DFT results

PET-OMAD-S (machine-learned potential) gives the (11-20) surface of HfMoN2 (P-6m2) (6.0 Å film) a surface energy per unit area of 1.75 J/m2.

PBE0 predicts that Cr_Mo (site 2 of 2) in WMo3S8 (Imm2, #44) (1 out of 6) has a theoretical largest spacing between adjacent energy levels near the Fermi level of 1.481 eV and a theoretical energy gap between occupied and unoccupied states of 1.481 eV.

LDA gives a (001)-oriented alpha-cristobalite silica surface (5.2-Å-thick slab) a CBM depth below vacuum of 4.54 eV. When SiO2 (phase not stated) is measured, the electron affinity is 0.9 eV.

PW91 predicts that N_O (site 1 of 3) in MnNa5O4 (Pmn21, #31) (dopant: N, 12.5%) has a total magnetic moment per cell of 7 μ_B and a maximum site-projected spin moment of 3.334 μ_B.

r²SCAN predicts that Sc_Ti in TiSi (titanium monosilicide) (Cmmm, #65) (1 out of 16) has an electronic DOS in a window of about ±0.4 eV centered on the Fermi energy of 0.553 states/eV per atom.

PBEsol gives As substituting for Ge (site 2 of 3) in Si5C2Ge3 (Cm) (1 in 9) an electronic DOS in a window of about ±0.4 eV centered on the Fermi energy of 0.136 states/eV per atom.

r²SCAN predicts that rock-salt YSb (Fm-3m) has an average volume per atom of 29.9 Å³/atom. Experimentally, YSb (Fm-3m) has a volume of 29.28 Å³/atom (diffraction).

revPBE+D3(BJ) gives neutral V_O (next to 3 Cd and 3 Mg) in Cd2MgO3 (P-3m1, #164) (24-atom simulation cell, with respect to the elemental phases) (remark: doubtful: it includes the strain energy of another functional's geometry) a defect formation energy of 4.19 eV.

r²SCAN gives a (001)-oriented VTi4CN4 surface (Immm, #71) (22.3-Å-thick slab) an electronic DOS in a window of about ±0.2 eV centered on the Fermi energy of 0.422 states/eV per atom.

MACE-MPA-0 (machine-learned potential) gives FeB2 (iron diboride) (Pnma, #62) an average volume per atom of 7.1 Å³/atom. Measurements on FeB2 (P6/mmm) find a volume of 8.12 Å³/atom (diffraction).

PBEsol gives a (10-10)-oriented surface of Hf2S (dihafnium sulfide) (P63/mmc, #194) (5.9-Å-thick slab) (remark: doubtful: it includes the strain energy of another functional's geometry) a surface energy per unit area of 2.30 J/m2.

PBE+D3 predicts that Ga3Al5Sb2As6 (Cm) has a mh* (harmonic average over directions) of 0.155 m_e.

SevenNet-0 (machine-learned potential) gives CuCo (P63/mmc, #194) a single-crystal elastic constant C44 of 37.36 GPa.

LAK gives C_N (site 2 of 2) in β-silicon nitride (P63/m, #176) (1 out of 24) (remark: doubtful: it includes the strain energy of another functional's geometry) a ΔE_sub of 3.48 eV.

rVV10 predicts that neutral P_In in zinc-blende indium phosphide (In-rich limit, 32-atom supercell) (remark: doubtful: it includes the strain energy of another functional's geometry) has a defect formation energy of 2.38 eV.

PET-OMat-S (machine-learned potential) predicts that SnGe (P63/mmc, #194) has an average volume per atom of 25.4 Å³/atom.

r2SCAN+rVV10 predicts that Ti3SnS8 (P-3m1) has an E_form of -1.27 eV/atom.

PBE predicts that the (001) surface of rock-salt YSe (Fm-3m) (8.5 Å film) (remark: doubtful: it includes the strain energy of another functional's geometry) has a surface energy per unit area of 0.39 J/m2.

AM05 gives Pd4SiGe3 (Pm, #6) (remark: doubtful: it includes the strain energy of another functional's geometry) an E_form of -0.49 eV/atom.

PBE+D3(BJ) gives a sheet of LiO4I (I41/a) (2 layers) a theoretical direct band gap of 1.970 eV.

r²SCAN predicts that Bi_Ge in Si2CGe (P3m1, #156) (1 out of 9) has a ΔE_sub of 2.98 eV.

PBEsol gives Nb_Zr (4-fold site) in Zr3Ge3N8 (R-3m, #166) (dopant: Nb, 16.7%) a unit-cell edge length a of 6.066 Å, a unit-cell parameter c of 15.48 Å, a mean distance between the dopant and its 4 nearest neighbours of 1.975 Å and a relative change in volume per atom of -0.577 %.

r²SCAN predicts that a (110)-oriented In2Sc3N5 surface (I4/mmm, #139) (6.9-Å-thick slab) (remark: doubtful: it includes the strain energy of another functional's geometry) has a surface energy per unit area of 1.19 J/m2.

r²SCAN gives neutral V_Si in silicon-I (32-atom simulation cell) a maximum site-projected spin moment of 0.138 μ_B.